Simulation summary

When PdAuSn8 (C222) (+0.75% biaxial strain in the (001) plane) is calculated with PBE, the V/N is 25.6 Å^3/atom.
When VNiSi (F-43m) is calculated with PBE, the V/N is 13.7 Å^3/atom.
When Ni6BPb2 (P-62m) is calculated with MACE-MPA-0 (machine-learned potential), the V/N is 13.6 Å^3/atom.
When Ba2TiMoO6 (P4/mmm, no. 123) is calculated with PBEsol, the V/N is 12.7 Å^3/atom.
We ran PBE on Hf2ZrTiS8 (P-42m) (at 2.5 GPa) and found that its V/N is 19.6 Å^3/atom.
We ran SevenNet-0 (machine-learned potential) on Na3NbO8 (I-42m, no. 121) and found that its V/N is 13.5 Å^3/atom.
We ran PBEsol on AgMg2OH3 (P4/mmm, no. 123) and found that its V/N is 11.2 Å^3/atom.
We ran PBEsol+U on antiperovskite Ti3AlN and found that its V/N is 14.1 Å^3/atom.
We ran PET-MAD-S 1.6 (machine-learned potential) on Ta4C3Si (P63/mmc, no. 194) and found that its V/N is 12.3 Å^3/atom.
We ran PET-OMat-S (machine-learned potential) on Au3Ag2Cu2Al2 (P3m1, no. 156) (at 6 gigapascals) and found that its V/N is 15.2 Å^3/atom.
When FeCo7 (P-6m2, no. 187) (-0.8% (0001) biaxial strain) is calculated with PBEsol, the V/N is 10.3 Å^3/atom.
We ran PET-OMAD-S (machine-learned potential) on Ta2TiVC4 (P2/m, no. 10) (+1% (010) biaxial strain) and found that its V/N is 10.3 Å^3/atom.
We ran MACE-MPA-0 (machine-learned potential) on Pt3Zn3Sn2 (Pmm2, no. 25) (-2% [100] uniaxial strain) and found that its V/N is 17.1 Å^3/atom.
When Cs2Tl2I3Cl3 (R3m, no. 160) (-1% (0001) biaxial strain) is calculated with PBEsol, the V/N is 39.6 Å^3/atom.
We ran rSCAN on zinc-blende magnesium selenide and found that its V/N is 26.1 Å^3/atom.
When HgBa2CdO4 (P4/mmm) is calculated with PBEsol, the V/N is 20.5 Å^3/atom.
We ran PBE on SnGe9 (Imm2, no. 44) and found that its V/N is 25.2 Å^3/atom.
When SiGe (Cm, no. 8) (+1.5% [100] uniaxial strain) is calculated with PBEsol, the V/N is 22.0 Å^3/atom.
We ran PBEsol on Ni3Al2 (P4/mmm) (+1.5% biaxial strain in the (001) plane) and found that its V/N is 11.6 Å^3/atom.
We ran PET-OMAD-S (machine-learned potential) on Na6GeTe (Pmmm, no. 47) and found that its V/N is 37.4 Å^3/atom.
When YSc4GaN6 (C2, no. 5) is calculated with SevenNet-l3i5 (machine-learned potential), the V/N is 11.9 Å^3/atom.
When Tl5Ga3 (C2/m) is calculated with PBEsol, the V/N is 24.9 Å^3/atom.
When YInAlSb3 (I4mm, no. 107) is calculated with PBE, the V/N is 28.1 Å^3/atom.
We ran r²SCAN+D3(BJ) on antifluorite lithium telluride and found that its V/N is 22.5 Å^3/atom. When Li2Te (Fm-3m) is measured, the volume is 22.93 Å³/atom (diffraction).